Computed values

r2SCAN0 predicts that Cd₂HgSTe₂ (C2, #5) has a volume per atom of 28.1 A^3/atom.

DFT-PBEsol gives ordered Ta₀.₅Nb₀.₅Au (P4/mmm, #123) a volume per atom of 17.0 A^3/atom.

r2SCAN+rVV10 gives ordered In₀.₇₅Ga₀.₂₅Se₀.₅S₀.₅ (R3m, #160) a volume per atom of 26.6 A^3/atom.

PET-OMat-S (machine-learned potential) gives hafnium palladium silicide (Hf₂PdSi₂) (Immm, #71) (4.5 GPa) a volume per atom of 16.2 A^3/atom.

DFT (r2SCAN) predicts that LiRbNa2S2 (P4mm) has a volume per atom of 25.1 A^3/atom.

r2SCAN+rVV10 predicts that beryllium indium aluminum sulfide (BeInAlS₄) (I4̄, #82) has a volume per atom of 20.7 A^3/atom.

DFT (r2SCAN) gives Mg2GeO4 (Imma) (-1% uniaxial strain along [001]) a volume per atom of 10.2 A^3/atom. Experiment gives unstrained Mg2GeO4 (Fd-3m) a volume of 10.01 Å³/atom (diffraction).

DFT (r2SCAN) predicts that the Ir-Pt-Sn compound IrPt₂Sn (P4/mmm, #123) has a volume per atom of 16.0 A^3/atom.

DFT (LDA) predicts that cesium palladium hydride (Cs₂PdH₄) (P4₂/mnm, #136) (+3.6% [001] uniaxial strain) has a volume per atom of 22.1 A^3/atom.

hybrid DFT (HSE06) gives the Nb-Cu-Sn compound Nb₄CuSn (I422, #97) a volume per atom of 17.7 A^3/atom.

vdW-DF2 predicts that CTe2 (Pa-3) has a volume per atom of 41.3 A^3/atom.

BEEF-vdW predicts that ordered Ta₀.₅Nb₀.₅As₀.₅P₀.₅ (Cm, #8) has a volume per atom of 16.8 A^3/atom.

BEEF-vdW predicts that Pd2HgCu3 (P4/mmm) has a volume per atom of 15.2 A^3/atom.

BEEF-vdW gives the Mg-Y-Au compound MgYAu₄ (F4̄3m, #216) a volume per atom of 21.0 A^3/atom.

HISS gives Pb5S4Te (R-3m) a volume per atom of 27.8 A^3/atom.

DFT-PBEsol gives vanadium gallium oxide (V₃GaO₈) (Cm, #8) (-3.6% [010] uniaxial strain) a volume per atom of 11.1 A^3/atom.

DFT (r2SCAN) predicts that the Nb-Ru-Ir-Mo compound NbRuIrMo (Pmmm, #47) has a volume per atom of 15.2 A^3/atom.

DFT-PBEsol gives cesium indium bromide (CsInBr₂) (R3̄m, #166) a volume per atom of 40.1 A^3/atom.

DFT (LDA) predicts that silver zinc lead sulfide (Ag₂ZnPbS₄) (I4̄, #82) has a volume per atom of 22.2 A^3/atom.

GAM gives RuAl2 (I4/mmm) (-1.5% uniaxial strain along [110]) a volume per atom of 13.6 A^3/atom.

vdW-DF-C09 gives scandium gallium aluminum nitride (ScGaAlN₃) (I4mm, #107) (-1.6% [001] uniaxial strain) a volume per atom of 9.8 A^3/atom.

rMS-RPBEl predicts that ordered Cd₀.₇₅Hg₀.₂₅O (Pm3̄m, #221) has a volume per atom of 13.9 A^3/atom.

DFT-PBEsol predicts that titanium vanadium cobalt antimonide (TiVCo₂Sb₂) (P4̄m2, #115) has a volume per atom of 16.1 A^3/atom.

r2SCAN+rVV10 predicts that Al₃BSb₄ (R3m, #160) has a volume per atom of 26.5 A^3/atom.